Simulation summary

| crystal | space group | system | theory | remark | highest phonon wavenumber at q = 0 (without LO–TO splitting) [cm^-1] | expt. |
|---|---|---|---|---|---|---|
| PbCaF4 | R-3m, #166 | - | PET-MAD-S 1.6+D3(BJ) (machine-learned potential) | without LO-TO splitting | 328 | - |
| KRuSn2O6 | P4/mmm | - | CHGNet 0.3.0 (machine-learned potential) | without LO-TO splitting | 849 | - |
| ZnIn | P-6m2 | - | PBE | without LO-TO splitting | 156 | - |
| B3 ZnO | - | -2% biaxial strain in the (111) plane | PET-MAD-S 1.6 (machine-learned potential) | without LO-TO splitting | 415 | unstrained ZnO (P63mc): highest zone-centre phonon 551.7 cm⁻¹ (single crystal, 10 K, inelastic neutron scattering) |
| Si2CGe | P-4m2, #115 | +2% biaxial strain in the (001) plane | PBE+D3(BJ) | without LO-TO splitting | 600 | - |
| Li4Mg2PbSn | R-3m, #166 | - | SevenNet-l3i5 (machine-learned potential) | without LO-TO splitting | 294 | - |
| CdZnS2 | P6_3mc, #186 | - | PBEsol | without LO-TO splitting | 338 | - |
| β-SiC | - | -3% biaxial strain in the (001) plane, other dimensions held | non-SCC DFTB (tight binding) | without LO-TO splitting | 955 | unstrained SiC (3C (zinc blende), F-43m): highest zone-centre phonon 797.5 cm⁻¹ (292 K, FTIR reflectance) |
| InGaSb2 | P3m1, #156 | at 4.5 GPa | PBEsol | without LO-TO splitting | 228 | - |
| Hf4CSb4 | I4/mmm, #139 | - | PET-OMat-S (machine-learned potential) | without LO-TO splitting | 356 | - |
| La2TiVO6 | P4/mmm, #123 | - | CHGNet 0.3.0 (machine-learned potential) | without LO-TO splitting | 601 | - |
| Sb3AsSe3 | R3m, #160 | on the lattice of Tl3AsSe3 | PET-MAD-S 1.6 (machine-learned potential) | without LO-TO splitting | 240 | - |